Calculated properties

Q: What does r2SCAN give for HfTi2Nb6Mo (R-3m, No. 166)?
A: The V/N is 17.8 Å^3/atom.

Task: estimate the HSEsol result for Tl2Hg4AlCl9 (P-1, No. 2).
Answer: V/N 32.3 Å^3/atom

Q: What does r2SCAN give for Ni9In7Ga2 (P-62m, No. 189)?
A: The V/N is 16.3 Å^3/atom.

Task: estimate the r2SCAN+rVV10 result for BaPdSc4O4(OH)8 (P-1, No. 2).
Answer: V/N 9.6 Å^3/atom

Q: What does r2SCAN+rVV10 give for NaGe2As2 (R-3m)?
A: The V/N is 21.7 Å^3/atom.

Q: What does r2SCAN give for MnFeNi6 (I4/mmm, No. 139)?
A: The V/N is 11.0 Å^3/atom.

Task: estimate the r2SCAN result for YAs (F-43m, No. 216).
Answer: V/N 33.6 Å^3/atom
In experiments on YAs (Fm-3m), the volume is 24.21 Å³/atom (diffraction).

Q: What does r2SCAN give for Y3Sc4Se8 (R-3m, No. 166)?
A: The V/N is 23.2 Å^3/atom.

Q: What does r2SCAN+D3 give for Ba2CdTaO6 (Fm-3m)?
A: The V/N is 14.6 Å^3/atom.

Q: What does r2SCAN give for Co2H (P-3m1, No. 164)?
A: The V/N is 7.7 Å^3/atom.

Task: estimate the r2SCAN result for LuAlO3 (Pnma).
Answer: V/N 9.9 Å^3/atom

Q: What does r2SCAN give for Ti3Mo4C7 (R-3m, No. 166)?
A: The V/N is 10.2 Å^3/atom.